Computed values

At the PBEsol level, half-Heusler TiCoAs (remark: without LO-TO splitting) shows a top zone-centre optical mode of 294 cm-1.
At the PBE level, AlBP2 (P-4m2) (-2.25% biaxial strain in the (110) plane) (remark: without LO-TO splitting) shows a top zone-centre optical mode of 671 cm-1.
At the PET-OMAD-S (machine-learned potential) level, Ta2MoN3 (P-6m2) (remark: without LO-TO splitting) shows a top zone-centre optical mode of 583 cm-1.
At the PBEsol level, WRu2Al (Fm-3m) (remark: without LO-TO splitting) shows a top zone-centre optical mode of 315 cm-1.
According to PBEsol, Sc2In (P63/mmc) (remark: without LO-TO splitting) has a top zone-centre optical mode of 232 cm-1.
According to PET-OMat-S (machine-learned potential), CuZnSTe (R3m) (remark: without LO-TO splitting) has a top zone-centre optical mode of 316 cm-1.
At the PET-OMAD-S (machine-learned potential) level, CaF2-type NiSi2 (at 8 GPa) (remark: without LO-TO splitting) shows a top zone-centre optical mode of 348 cm-1.
According to MEAM (force field), hexagonal close-packed Y (+1.5% biaxial strain in the (0001) plane) (remark: without LO-TO splitting) has a top zone-centre optical mode of 136 cm-1.
At the PBE level, SrHgO2 (R-3m) (remark: without LO-TO splitting) shows a top zone-centre optical mode of 614 cm-1.
At the PBEsol level, rock-salt SrO (Fm-3m) (-0.5% biaxial strain in the (111) plane) (remark: without LO-TO splitting) shows a top zone-centre optical mode of 210 cm-1. Measurements on unstrained SrO (Fm-3m) find a highest zone-centre phonon of 224 cm⁻¹.
According to PBEsol, TiMo (Pm-3m) (remark: without LO-TO splitting) has a top zone-centre optical mode of 249 cm-1.
At the PET-OMAD-S (machine-learned potential) level, defect chalcopyrite HgAl2Se4 (remark: without LO-TO splitting) shows a top zone-centre optical mode of 370 cm-1.